DFT results

Formula	Space group	Case	Theory	Remark	Result	experiment
GaB<sub>4</sub>P<sub>4</sub>Sb	I-4	-	DFT (PBEsol)	-	harmonic mean of the directional hole effective masses 0.359 m_0; VRH shear modulus G 111.4 GPa; E<sub>Hill</sub> 261.8 GPa; elastic stiffness coefficient c<sub>11</sub> 263.7 GPa; elastic stiffness coefficient c<sub>12</sub> 58.11 GPa	-
calcium beryllium zinc telluride CaBeZnTe<sub>3</sub>	P3m1	-	r2SCAN meta-GGA	-	V/N 30.7 Å³ per atom	-
Sr<sub>2</sub>Cr<sub>3</sub>As<sub>2</sub>O<sub>2</sub>	I-4m2	at 4 GPa	LDA+U	-	density of states within about 0.2 eV of the Fermi energy 0.329 states/eV per atom; spin polarization P close to the Fermi level 16.87 %; max. atomic spin moment m<sub>s</sub> 3.779 Bohr magnetons	Sr2Cr3As2O2 (I4/mmm) at ambient pressure: ordered moment 3.1 μB (for Cr, 4 K, neutron powder diffraction)
ScSiSe3	R-3	-	HSE06+D3(BJ)	-	K<sub>0</sub> 39 GPa	-
Hf4IrAu	P4/mmm	-	r2SCAN meta-GGA	-	density of states within about 0.4 eV of the Fermi energy 0.525 states/eV per atom	-
YLu<sub>2</sub>F<sub>3</sub>Br<sub>6</sub>	C2/m	+0.5% uniaxial strain along [001]	HSE06+D3(BJ)	-	calculated band gap 4.84 eV	-
ordered LaAgZn<sub>0.5</sub>Hg<sub>0.5</sub>Ga<sub>2</sub>	C222	-	HSE06 hybrid DFT	-	E<sub>form</sub> -0.53 eV/atom	-
LaYPS	R3m	-	DFT (PBEsol)	-	ρ(300 K) 15.1 micro-ohm cm	-
C3BrN	P21/m	on the lattice of C3ClN	DFT-LDA	-	calculated minimum vertical band gap 3.443 eV	-
NbO	Pm-3m	-	DFT-LDA	-	V/N 12.0 Å³ per atom	volume 12.44 Å³/atom (diffraction)
BaPtNiAs2	I-4m2	-	DFT (PBEsol)	-	V/N 20.6 Å³ per atom	-
TaCoAl<sub>5</sub> intermetallic	P4/mmm	-	PET-OMat-S (machine-learned potential)	-	VRH shear modulus G 69.10 GPa; E<sub>Hill</sub> 173.3 GPa; elastic stiffness coefficient c<sub>11</sub> 198.7 GPa; elastic stiffness coefficient c<sub>12</sub> 70.30 GPa; elastic stiffness coefficient c<sub>13</sub> 73.56 GPa; elastic stiffness coefficient c<sub>33</sub> 229.0 GPa	-
AlBNP	Pmm2	-1% biaxial strain in the (010) plane	DFT (PBEsol)	without LO-TO splitting	highest phonon wavenumber at q = 0 (without LO–TO splitting) 811 cm-1	-
Ru<sub>3</sub>Zn intermetallic	Pmmm	-	HSE06 hybrid DFT	-	K<sub>0</sub> 273 GPa	-
Ca5Se4Te	I4/m	-3% biaxial strain in the (001) plane, other dimensions held	PET-OMAD-S+D3(BJ) (machine-learned potential)	-	energy relative to the unstrained structure 22.73 meV per atom; average in-plane stress (σ<sub>xx</sub> + σ<sub>yy</sub>)/2 (tensile > 0) -5.268 GPa	-
TlIn2H3F6	C2/m	-	DFT (PBEsol)	-	V/N 18.8 Å³ per atom	-